formula; space group; system; method; remark; result; observed
Zn5Se3STe; Cm; -1% biaxial strain in the (001) plane; CHGNet 0.3.0 (machine-learned potential); -; "E_strain 0.748 meV/atom; mean biaxial stress (tension positive) -0.509 GPa"; -
Ti4SiO; P2/m, No. 10; -; DFT (PBEsol); -; "crystal density 4.730 g/cc; average nearest-neighbor distance ⟨dNN⟩ 2.156 Å; cell parameter a 4.398 Å; unit-cell parameter b 2.845 Å; lattice constant c 6.855 Å; conventional unit cell angle β 105.4 degrees"; -
ScIn3GaN5; R3m; -; HISS; -; "second-order elastic constant C13 96.59 GPa; second-order elastic constant C33 315.0 GPa; second-order elastic constant C44 52.93 GPa; isotropic Poisson ratio (VRH) 0.324; longitudinal sound velocity vl (polycrystalline) 6.402 km s⁻¹; isotropic aggregate VS 3.270 km s⁻¹"; -
Te3SeO8; Pm, No. 6; -; DFT-LDA; doubtful: it includes the strain energy of another functional's geometry; alloy formation enthalpy from the Pmc21 parent compounds SeO2 and TeO2 0.039 meV/atom; -
In5Ga2As3Bi4; R3m, No. 160; -; DFT (PBEsol); without LO-TO splitting; highest-frequency Γ mode without LO–TO splitting 228 cm⁻¹; -
KNbO3; P4mm; -; HSE06 hybrid DFT; -; E_form -2.59 eV per atom; KNbO3 (orthorhombic perovskite, Amm2): formation enthalpy = -1336 kJ/mol, or -2.769 eV/atom (powder, 298 K, oxide melt solution calorimetry with thermochemical cycle)
lead(II) oxide; Fm-3m, No. 225; -; DFT (PBEsol); -; "crystal density 10.68 g/cc; average nearest-neighbor distance ⟨dNN⟩ 2.589 Å; cell parameter a 5.178 Å; mean bond length between the Pb site and its 6 nearest neighbours 2.589 Å"; PbO (red, P4/nmm): density = 9.36 g/cm³ (298 K)
CePdBi; P63/mmc, No. 194; same cell size and shape as CePdSb; HSE06 hybrid DFT; -; "D(E) averaged from about 0.2 eV below to about 0.2 eV above EF 0.220 states/eV per atom; spin polarization ratio near the Fermi energy 61.15 %; highest spin moment of any atom 1.014 μ_B"; -
Al6AsSb5; Pmm2, No. 25; -; DFT (PBEsol); -; "longitudinal sound velocity vl (polycrystalline) 4.812 km s⁻¹; isotropic aggregate VS 2.697 km s⁻¹; elastic Debye temperature θD 294.2 K"; -
monoclinic gallium oxide; -; biaxially strained by +1.5% in the (010) plane; HSE06 hybrid DFT; -; mean atomic volume 10.8 Å^3/atom; unstrained Ga2O3 (C2/m): volume = 10.44 Å³/atom (273 K, diffraction)
Li2TlGaS4; I-4, No. 82; -; r2SCAN meta-GGA; -; static dielectric constant 9.2; -
Pb2CdI6; P-31m, No. 162; at a pressure of 3 GPa; HSE06+D3; without LO-TO splitting; highest-frequency Γ mode without LO–TO splitting 130 cm⁻¹; -